ZnSiN2 [R3m] was studied in HSE06@PBE, where its computed E$_{gap}$ equals 2.18 eV. Within PBE, Hg$_{3}$SSe$_{2}$ [I-4m2, No. 119] (at the lattice parameters of Cd$_{3}$SSe$_{2}$) is found to have an arithmetic mean of the Voigt and Reuss shear moduli of 12.92 GPa, a modulus of elasticity (Hill average) of 35.84 GPa, a single-crystal elastic constant C11 of 76.38 GPa, a single-crystal elastic constant C12 of 34.71 GPa, a single-crystal elastic constant C13 of 48.51 GPa and a single-crystal elastic constant C33 of 61.72 GPa. In$_{5}$GaSb$_{6}$ [C2/m, No. 12] (strained +2.4% in shear between [010] and [001]) was studied in r2SCAN (remark: doubtful), where its mean density of states in a window of roughly ±0.4 eV centred on E$_{F}$ equals 0.512 states/eV per atom. MgAl$_{2}$CGe [P3m1, No. 156] (under an applied pressure of 3 GPa) was studied in r2SCAN, where its mean density of states in a window of roughly ±0.2 eV centred on E$_{F}$ equals 0.120 states/eV per atom. Within GW (G₀W₀@PBE), GaAl$_{2}$AsSb$_{2}$ [Imm2, No. 44] (under an applied pressure of 6 GPa) is found to have a computed E$_{gap}$ of 1.35 eV. Within MACE-MPA-0+D3(BJ) (machine-learned potential), Cd$_{3}$Zn$_{3}$SSe$_{5}$ [P3m1, No. 156] (remark: without LO-TO splitting) is found to have a maximum zone-center phonon frequency (no LO-TO splitting) of 306 cm^-1. Sc$_{3}$GaH$_{12}$ [R-3m, No. 166] was studied in PBEsol, where its formation energy from the elements equals -0.03 eV atom⁻¹. Within revPBE, LaPd$_{2}$P$_{2}$ [I4/mmm, No. 139] is found to have a mean density of states in a window of roughly ±0.2 eV centred on E$_{F}$ of 0.312 states/eV per atom. Within PBEsol, ErLiH$_{2}$F$_{2}$ [R3m, No. 160] (under an applied pressure of 8 GPa) is found to have a V/N of 10.1 Å³/atom. Within rigid-ion Morse (force field), ordered Ge$_{0.25}$Sn$_{0.75}$O$_{2}$ [P-4m2, No. 115] is found to have an arithmetic mean of the Voigt and Reuss shear moduli of 69.50 GPa, a modulus of elasticity (Hill average) of 184.9 GPa, a Poisson's ratio (Hill) of 0.330, a longitudinal wave speed c$_{L}$ in a polycrystal of 6.669 km/s, a polycrystalline transverse sound velocity of 3.357 km/s and a Debye temperature from elastic constants of 483.0 K. Pt$_{2}$Al$_{3}$ [P-3m1, No. 164] (under an applied pressure of 12 GPa) was studied in PBE, where its (ρλ)_c equals 26.93 10⁻¹⁶ Ω m². Within PW91, GePb$_{7}$ [P-43m, No. 215] is found to have a V/N of 41.1 Å³/atom. HfGe$_{3}$O$_{8}$ [Cmmm, No. 65] (under biaxial strain of -3.6% in the (001) plane) was studied in r2SCAN, where its longest Ge bond length in the first coordination shell equals 1.937 Å and its out-of-plane strain ε$_{⊥}$ for the (001) orientation equals 2.663 %. Within r2SCAN, Al$_{2}$NP [R3m, No. 160] (ε_[1-100] = +1.6%, uniaxial) is found to have a computed E$_{gap}$ of 0.00 eV. Within MACE-MPA-0 (machine-learned potential), Pt$_{3}$Zn$_{3}$Sn$_{2}$ [Pmm2, No. 25] (ε_[100] = +1%, uniaxial) is found to have a strain-induced change in total energy of 0.166 meV per atom and a stress along the uniaxial loading direction (positive for tension) of 0.321 GPa. Within r2SCAN, ordered Ge$_{1.5}$Si$_{1.5}$N$_{4}$ [Pm, No. 6] (under biaxial strain of +0.8% in the (001) plane) is found to have a longest Ge bond length in the first coordination shell of 1.852 Å and an out-of-plane strain ε$_{⊥}$ for the (001) orientation of -0.612 %. Within LDA, ordered Cd$_{0.5}$Zn$_{0.5}$S [P3m1, No. 156] (under biaxial strain of -4.5% in the (0001) plane) is found to have a strain-induced change in total energy of 34.96 meV per atom and a mean in-plane stress (negative in compression) of -6.014 GPa. Within PBEsol, gamma-Ba$_{4}$Ta$_{2}$O$_{9}$ [P6$_{3}$/m, No. 176] (+2.4% (0001) biaxial strain, out-of-plane dimension fixed) (remark: doubtful) is found to have a distance from barium to the closest atom in its first coordination shell of 2.652 Å. A nanosheet of ordered WS$_{1.5}$Se$_{0.5}$ (+1% uniaxial strain along the shortest lattice vector) was studied in LDA (remark: doubtful), where its CBM depth below vacuum equals 3.78 eV. ordered W$_{0.5}$Mo$_{0.5}$O$_{3}$ [Pmc2$_{1}$, No. 26] (ε_[010] = +0.5%, uniaxial) was studied in rVV10, where its V/N equals 12.9 Å³/atom. Within PET-MAD-S 1.6 (machine-learned potential), Co$_{2}$NBr [P-4m2, No. 115] is found to have a lowest zone-center optical phonon frequency (negative if imaginary) of 103.8 cm^-1. As measured, AlGaO3 (alloy, R-3c) has a band gap of 6.45 eV (film, XPS energy-loss onset). AlGaO3 [Cm] was studied in GLLB-SC, where its computed direct band gap equals 5.628 eV. As measured, Ag (Fm-3m) has a shear modulus of 30 GPa (bulk), a Young's modulus of 76 GPa (fcc, 293 K), a C11 of 124 GPa (single crystal, 300 K) and a C12 of 92 GPa (fcc). Within rev-vdW-DF2, Ag [Fm-3m] is found to have a mean density of states in a window of roughly ±0.2 eV centred on E$_{F}$ of 0.268 states/eV per atom, an avg. Fermi velocity v$_{F}$ of 14.11 10⁵ m/s, an arithmetic mean of the Voigt and Reuss shear moduli of 31.00 GPa, a modulus of elasticity (Hill average) of 84.67 GPa, a single-crystal elastic constant C11 of 126.9 GPa and a single-crystal elastic constant C12 of 94.08 GPa. Experimentally, BaPbO3 (C2/m) has a volume of 15.47 Å³/atom (diffraction). cubic barium lead oxide was studied in PET-MAD-S 1.6 (machine-learned potential), where its V/N equals 15.9 Å³/atom. PbSnSSe [Amm2, No. 38] was studied in vdW-DF-C09 (remark: doubtful), where its average electron effective mass equals 0.12 m0. ThMn$_{2}$ [P6$_{3}$/mmc, No. 194] (NM calculation) was studied in PBEsol, where its V/N equals 15.8 Å³/atom. Within r2SCAN, HfW$_{2}$MoN$_{4}$ [P-3m1, No. 164] is found to have a V/N of 10.4 Å³/atom. Within SevenNet-0 (machine-learned potential), ScTi$_{2}$BiO$_{6}$ [R3, No. 146] (remark: doubtful: it relaxed to a cell whose proportions differ from the given one's by over 8%) is found to have a single-crystal elastic constant C44 of 46.02 GPa, a Poisson's ratio (Hill) of 0.352, a longitudinal wave speed c$_{L}$ in a polycrystal of 5.696 km/s, a polycrystalline transverse sound velocity of 2.722 km/s and a Debye temperature from elastic constants of 397.0 K. Ag2ZnSnS4 [I-42m] (+2.4% biaxial strain in the (100) plane) was studied in HSE06@PBE, where its computed direct band gap equals 1.174 eV. Within PBE+D3(BJ), TaWSSe3 [P3m1] is found to have a bulk modulus K of 56 GPa. ThFe$_{2}$ [Fd-3m, No. 227] was studied in PBEsol (remark: without LO-TO splitting), where its maximum zone-center phonon frequency (no LO-TO splitting) equals 257 cm^-1. Al$_{2}$GeSiO$_{7}$ [Cm, No. 8] (at the lattice parameters of Sc$_{2}$GeSiO$_{7}$) was studied in PBE, where its computed direct band gap equals 2.600 eV.